Simulation summary

Q: What does r²SCAN-L give for a neutral titanium antisite on the palladium site (TiPd) in TiCoPdGa in I-4m2 (32-atom supercell)?
A: The mean density of states in a window of roughly ±0.4 eV centred on EF is 0.596 states/eV per atom.

Task: estimate the HSE result for Cs2Hg3Ge2S8 in P-1.
Answer: calculated energy gap 2.95 eV

Q: What does r²SCAN give for a beryllium atom occupying a zinc lattice site (BeZn) in Cu2ZnGeTe4 in I-42m (on 1 of 5 sublattice sites)?
A: The calculated HOMO-LUMO energy gap ΔEHL is 0.000 eV.

Task: estimate the HSE result for the (11-20) surface of SrZnBiH in P3m1 (t_film = 6.7 Å).
Answer: surface energy σ 0.51 J/m²

Task: estimate the GGA-PBEsol result for HfTaGa in Ima2.
Answer: atomic volume 17.6 Å³ per atom

Q: What does r²SCAN give for Al3InN4 in Amm2?
A: The bulk modulus B0 is 179 GPa.

Task: estimate the r²SCAN result for a neutral vacant tin site (VSn) (site 2 of 5) in Au4AgCu2Sn5 in P3m1 (36-atom supercell).
Answer: mean radial shift ⟨Δr⟩ of the defect's first neighbours (negative if inward) -0.043 Å and maximum change in position of a host atom 0.106 Å

Task: estimate the r²SCAN result for the (001) surface of Sn3AsTe2 in C2/m (t_film = 6.6 Å).
Answer: surface energy σ 0.27 J/m²

Task: estimate the r²SCAN result for a silver atom occupying an antimony lattice site (AgSb) in Hf4SbAs2P in P-6m2 (on 1 of 4 sublattice sites).
Answer: substitution energy 2.18 eV

Q: What does GGA-PBEsol give for Hf2PdNiSi2 in R3m (remark: doubtful)?
A: The CBM effective mass is 0.68 m₀.

Task: estimate the v2-sregTM result for TiNb7 in I4/mmm.
Answer: mean density of states in a window of roughly ±0.4 eV centred on EF 1.521 states/eV per atom

In experiments on NaBS2 (R-3c), a = 15.118, c = 7.512 Å (diffraction).
Q: What does HSE give for NaBS2 in R-3c?
A: The lattice parameter a is 15.17 Å and the unit cell dimension c is 7.576 Å.

Task: estimate the PET-OMat-S (machine-learned potential) result for the (100) surface of Fe2Al in I4/mmm (5.7 Å film).
Answer: surface energy σ 2.29 J/m²

Q: What does r²SCAN give for Al3In2As2Sb3 in Cm?
A: The mean bond length at the In site for 4-fold coordination is 2.724 Å and the mean bond length at the Al site for 4-fold coordination is 2.618 Å.

Task: estimate the GGA-PBEsol result for BaCu2SnS4 in P3121.
Answer: formation enthalpy -0.86 eV/atom

Task: estimate the SOGGA result for a neutral Si vacancy (site 3 of 3) in La2TiIr3Si4 in P-4m2 (30-atom cell, from the pure elements) (remark: doubtful: it includes the strain energy of another functional's geometry).
Answer: defect formation energy 3.12 eV

Task: estimate the HSE result for Ni3Si4 in C2/m.
Answer: mean density of states in a window of roughly ±0.2 eV centred on EF 0.255 states/eV per atom

Task: estimate the HSE result for a lead atom occupying a zinc lattice site (PbZn) in LiNbO3-type ZnTiO3 in R3c (on 1 of 8 sublattice sites).
Answer: lattice parameter a 5.161 Å, unit cell dimension c 13.72 Å, doped-site bond distance d_avg, averaged over the 6 nearest neighbours 2.445 Å and volumetric strain based on volume per atom 3.086 %

Q: What does r²SCAN give for the (10-10) surface of CoAg2Cu3 in P-3m1 (t_film = 9.2 Å)?
A: The workfunction is 4.34 eV.

Q: What does HSE give for the (100) surface of Y4SiSe3 in I4/mmm (t_film = 11.4 Å)?
A: The calculated energy gap is 0.00 eV.

Q: What does HSEsol give for a chromium atom occupying an indium lattice site (CrIn) (site 1 of 2) in epsilon-InSe (6.25% Cr-doped)?
A: The calculated HOMO-LUMO energy gap ΔEHL is 0.000 eV, the total spin magnetic moment of the cell is 3 μB and the largest local magnetic moment (spin contribution) is 3.532 μB.

Q: What does GGA-PBEsol give for K4Ba4Hg4BiSb3 in P-43m?
A: The atomic volume is 34.4 Å³ per atom.

Q: What does r²SCAN give for a gallium atom occupying an iron lattice site (GaFe) in Li2FeBr4 in Cmmm (on 1 of 4 sublattice sites) (remark: doubtful: the cell isn't fully relaxed)?
A: The total spin magnetic moment of the cell is 13 μB and the largest local magnetic moment (spin contribution) is 3.652 μB.

Task: estimate the HSE result for the (010) surface of MgHgZnS3 in Imm2 (t_film = 6.0 Å).
Answer: calculated energy gap 2.61 eV